Computed values

Task: estimate the DFT-r2SCAN result for yttrium orthoaluminate in No. 167.
Answer: lowest zone-center optical phonon frequency (negative if imaginary) 39.99 cm-1

Task: estimate the DFT-r2SCAN result for MgZn2WN4 in No. 121.
Answer: cell volume per atom 12.4 A^3/atom

Task: estimate the PET-OMAD-S (machine-learned potential) result for Sr4PbS5 in No. 139.
Answer: formation energy per atom -1.88 eV/atom

Q: What does DFT-HSE06 give for ordered CsZnAs0.5P0.5 in No. 12?
A: The calculated energy gap is 1.17 eV.

Q: What does PBEsol+SOC give for Rh5Pb in No. 155?
A: The calculated energy gap is 0.00 eV.

Task: estimate the r2SCAN+D3(BJ) result for Sb4Se3 in No. 166.
Answer: length of lattice vector a 4.115 Å, c 40.64 Å, ρ 6.050 g/cm^3, nearest-neighbor distance averaged over all atoms 2.852 Å, shortest Se nearest-neighbour distance 2.812 Å and longest Se bond length in the first coordination shell 2.995 Å

As measured, Cs2AgBiBr6 (Fm-3m) has a band gap of 2.19 eV (double perovskite).
Q: What does HSE03 give for Cs2AgBiBr6 in Fm-3m?
A: The calculated energy gap is 2.05 eV.

Task: estimate the BLYP result for CsInI2 in No. 15 (remark: doubtful: it includes the strain energy of another functional's geometry).
Answer: formation energy per atom -1.16 eV/atom

Q: What does SevenNet-0+D3(BJ) (machine-learned potential) give for InAl2As2Bi in Pm (on the lattice of InAl2As2Sb)?
A: The lowest zone-center optical phonon frequency (negative if imaginary) is 16.28 cm-1.

Task: estimate the DFT-HSE06 result for bismuth(III) phosphate in No. 63.
Answer: calculated Eg^dir 5.484 eV

Q: What does rev-vdW-DF2 give for BaIn2Te2Se2 in No. 5?
A: The effective mass of electrons is 0.32 m_e.

Task: estimate the DFT-r2SCAN result for BaGa4 in No. 139.
Answer: phonon-induced electrical resistivity parallel to the basal plane at 300 K 18.35 μΩ·cm, phonon-limited electrical resistivity ρc at 300 K 38.80 μΩ·cm, electron-phonon coupling constant λ 0.416 and electron mean free path (EMFP) at 300 K 9.749 nm

Task: estimate the SevenNet-l3i5 (machine-learned potential) result for Ca2CdO3 in No. 71.
Answer: lowest zone-center optical phonon frequency (negative if imaginary) -156.6 cm-1

Task: estimate the M11 result for Li2CaMgBr4Cl2 in P1 (-2% uniaxial strain along [010]).
Answer: calculated energy gap 10.74 eV

Q: What does PET-OMAD-S (machine-learned potential) give for Ba2GaVO6 in No. 225 (remark: without LO-TO splitting)?
A: The highest Γ-point phonon frequency is 712 cm-1.

Task: estimate the r2SCAN+D3(BJ) result for Pt5S3Se5Te2 in P3m1.
Answer: length of lattice vector a 3.731 Å, c 26.28 Å, ρ 9.024 g/cm^3, nearest-neighbor distance averaged over all atoms 2.504 Å, shortest Pt nearest-neighbour distance 2.444 Å and longest Pt bond length in the first coordination shell 2.622 Å

Q: What does PET-OMat-S (machine-learned potential) give for ordered Ti3Mo0.5W0.5Co2 in No. 139?
A: The formation energy per atom is -0.28 eV/atom.

Q: What does mTASK give for omeiite (OsAs2) in No. 58?
A: The calculated Eg^dir is 1.250 eV.

Q: What does SG4 give for Ag6Si in No. 12?
A: The electronic DOS in a window of about ±0.2 eV centered on the Fermi energy is 0.247 states/eV per atom.

As measured, AgGaTe2 (I-42d) has a volume of 29.51 Å³/atom (diffraction).
Task: estimate the DFT-r2SCAN result for AgGaTe2 in I-42d.
Answer: cell volume per atom 30.7 A^3/atom

Task: estimate the EAM (force field) result for TaW2Mo in No. 71 (under an applied pressure of 16 GPa).
Answer: cell volume per atom 15.4 A^3/atom

Task: estimate the DFT-PBEsol result for Ta3Nb2Au in No. 123.
Answer: bulk elastic modulus 204 GPa

Task: estimate the TM result for rhombohedral LaCuO3 (-0.5% biaxial strain parallel to (10-10)).
Answer: electronic DOS in a window of about ±0.2 eV centered on the Fermi energy 0.270 states/eV per atom

Task: estimate the DFT-HSE06 result for ZrAu in No. 123 (at the lattice parameters of TiAu).
Answer: electronic DOS in a window of about ±0.2 eV centered on the Fermi energy 0.659 states/eV per atom and mean Fermi velocity ⟨vF⟩ 7.510 10⁵ m/s

Task: estimate the DFT-r2SCAN result for RePd2PtO6 in No. 65.
Answer: cell volume per atom 11.4 A^3/atom

Q: What does r2SCAN-L give for Co4Hf3V in Im-3m?
A: The formation energy per atom is -0.36 eV/atom.

Task: estimate the DFT-HSE06 result for Zn6SeSTe4 in I222.
Answer: formation energy per atom -0.52 eV/atom

Q: What does DFT-PBEsol give for Ba4Y3LuO10 in No. 8 (-2% biaxial strain parallel to (010))?
A: The lowest zone-center optical phonon frequency (negative if imaginary) is 65.11 cm-1, the average high-frequency dielectric constant is 4.107 and the directionally averaged long-wavelength refractive index is 2.027.

As measured, unstrained AuSn (B8_1, P63/mmc) has a band gap of 0 eV (a metal, no gap).
Task: estimate the DFT-PBEsol result for delta-AuSn in No. 194 (uniaxially strained by -0.5% along [0001]).
Answer: calculated energy gap 0.00 eV

Task: estimate the rev-vdW-DF2 result for AuS in C2/m (-2.25% biaxial strain in the (100) plane).
Answer: strain-induced change in total energy 5.131 meV per atom and average in-plane stress (tensile positive) -1.665 GPa

Task: estimate the DFT-PBEsol result for VRuPt2 in No. 123.
Answer: formation energy per atom -0.39 eV/atom

Task: estimate the HLE17 result for zinc titanium nitride in No. 156.
Answer: mh* (harmonic average over directions) 0.452 m_e